Calculated properties

According to SevenNet-0+D3(BJ) (machine-learned potential), tetragonal MgAg$_{2}$TiSe$_{4}$ (I$\bar{4}$) has a formation energy of -0.63 eV/atom.
According to r2SCAN+D3(BJ)-ATM, hexagonal BeZn$_{2}$SeTe$_{2}$ (P6$_{3}$mc) has a static dielectric constant of 9.3.
According to DFT (r2SCAN), K2GeCl6 (I4/m) (+3% shear strain between [100] and [001]) has a computed band gap of 2.45 eV.
At the DFT (r2SCAN) level, NiPt3Al8 (Pm-3m) shows a lowest optical phonon at the zone centre (negative if imaginary) of 108.2 cm⁻¹.
At the rVV10 level, FeGeO3 (Pmma) shows a lowest optical phonon at the zone centre (negative if imaginary) of 18.87 cm⁻¹.
According to MACE-MPA-0 (machine-learned potential), triclinic In$_{4}$AlGaP$_{4}$Sb$_{2}$ (P1) (in the unit cell of In$_{4}$AlGaAs$_{4}$Sb$_{2}$) (remark: without LO-TO splitting) has a highest zone-center phonon frequency of 352 cm-1.
At the DFT-LDA level, hcp Ag (P6$_{3}$/mmc) shows a volume of 16.3 Å³/atom. Measurements on it find a volume of 17.81 Å³/atom (diffraction).
At the HISS level, tetragonal MgScSi$_{2}$ (P4/mmm) shows an elastic Debye temperature of 463.8 K.
At the TASK level, orthorhombic Na$_{2}$PtS$_{2}$ (Cmc2$_{1}$) shows a computed smallest direct gap of 2.306 eV.
At the MACE-MPA-0+D3(BJ) (machine-learned potential) level, triclinic AlPTeSe$_{3}$ (P1) shows a shear modulus (Hill average) of 11.91 GPa, a Young's modulus (Hill average) of 31.09 GPa, a Poisson's ratio (Hill average) of 0.305, a longitudinal speed of sound in a polycrystal of 3.150 km/s, a transverse speed of sound in a polycrystal of 1.669 km/s and an elastic Debye temperature of 184.3 K.
According to DFT (r2SCAN), triclinic AgZn$_{3}$InTe$_{5}$ (P1) has a volume of 30.7 Å³/atom.
According to DFT (r2SCAN), Sn3Si11 (R3m) has a computed band gap of 0.26 eV.
At the DFT (PBEsol) level, orthorhombic Rb$_{2}$SnAs$_{2}$ (Ibam) shows a computed band gap of 0.75 eV.
According to WC, trigonal CdCo$_{2}$O$_{3}$ (P3m1) (remark: not the ground state) has a density of states within about 0.2 eV of the Fermi level of 0.976 states/eV per atom, a spin polarisation near the Fermi level of -84.97 % and a largest spin moment on one atom of 2.478 μB.
At the DFT (r2SCAN) level, monoclinic Cu$_{2}$ZnIn$_{2}$Se$_{3}$S$_{2}$ (Cm) shows a lowest optical phonon at the zone centre (negative if imaginary) of 42.71 cm⁻¹.
According to DFT-LDA, orthorhombic WNi$_{2}$ (Cmcm) has a volume of 11.7 Å³/atom.
According to DFT (PBEsol), tetragonal CaCuTeF (P4/nmm) has an elastic constant C13 of 48.56 GPa, an elastic constant C33 of 79.71 GPa, an elastic constant C44 of 8.52 GPa, a Poisson's ratio (Hill average) of 0.379, a longitudinal speed of sound in a polycrystal of 3.905 km/s and a transverse speed of sound in a polycrystal of 1.723 km/s.
According to SCAN, cubic MgYCu$_{2}$ (Fm$\bar{3}$m) has a volume of 17.9 Å³/atom.
At the DFT-LDA level, monoclinic GaAl$_{6}$Sb$_{3}$As$_{4}$ (C2/m) shows a density of states within about 0.4 eV of the Fermi level of 0.364 states/eV per atom.
At the r2SCAN+rVV10 level, rhombohedral Sb$_{4}$SeTe$_{5}$ (R$\bar{3}$m) shows a lattice constant a of 4.243 Å, a lattice constant c of 61.29 Å, a density of 6.275 g/cm³ and a mean distance to the nearest neighbour of 3.010 Å.
At the hybrid DFT (HSE06) level, tetragonal Ca$_{2}$InGaN$_{2}$ (P4mm) shows a formation energy of -0.61 eV/atom.
According to PBEsol+DMFT, trigonal TiMoN (P31m) has a largest lasting moment of a d shell in the paramagnet of 0.100 μB, a largest instantaneous moment of a d shell of 1.743 μB and a mass enhancement of the quasiparticles of 1.157.
According to DFT (r2SCAN), BKP<sub>2</sub>Rb<sub>2</sub> (#139) has a volume of 35.6 Å³/atom.
According to DFT (PBEsol), rhombohedral LaLiSTe (R$\bar{3}$m) (+0.75% equibiaxial strain in (10$\bar{1}$0)) (remark: without LO-TO splitting) has a highest zone-center phonon frequency of 303 cm-1.
According to DD-RSH-CAM, orthorhombic Sc$_{4}$Se$_{3}$SCl$_{4}$ (Fmm2) has a computed band gap of 3.09 eV.
According to DFT (PBEsol), tetragonal Si$_{5}$CGe$_{4}$ (I$\bar{4}$m2) has a density of states within about 0.2 eV of the Fermi level of 0.087 states/eV per atom.
At the MACE-MPA-0 (machine-learned potential) level, monoclinic LaHf$_{2}$Cd$_{3}$In$_{6}$ (C2/m) (remark: without LO-TO splitting) shows a highest zone-center phonon frequency of 174 cm-1.
At the DFT (PBEsol) level, cubic Mg$_{2}$AlNbO$_{6}$ (Fm$\bar{3}$m) shows a volume of 10.8 Å³/atom.
At the rVV10 level, monoclinic NiSc$_{2}$S$_{4}$ (C2/m) (remark: not the ground state; doubtful) shows a mean electron effective mass of 4.51 m_e.
At the DFT (r2SCAN) level, phenacite-type Ge$_{3}$N$_{4}$ shows a lattice constant a of 8.044 Å, a lattice constant c of 3.080 Å, a density of 5.271 g/cm³, a mean distance to the nearest neighbour of 1.834 Å, a shortest distance from Ge to its first shell of neighbours of 1.832 Å and a longest distance from Ge to its first shell of neighbours of 1.844 Å. As measured, it has a = 8.028, c = 3.077 Å (β). As measured, Ge3N4 (rhombohedral, R-3) has a density of 5.25 g/cm³ (pycnometry).
At the MACE-MPA-0 (machine-learned potential) level, orthorhombic Ta$_{2}$AlCo$_{5}$ (C222) (under uniaxial strain of +2.4% in the [100] direction, other dimensions fixed) (remark: without LO-TO splitting) shows a highest zone-center phonon frequency of 309 cm-1.
At the hybrid DFT (HSE06) level, tetragonal Au$_{8}$SnSi (P$\bar{4}$2m) shows a volume of 19.6 Å³/atom.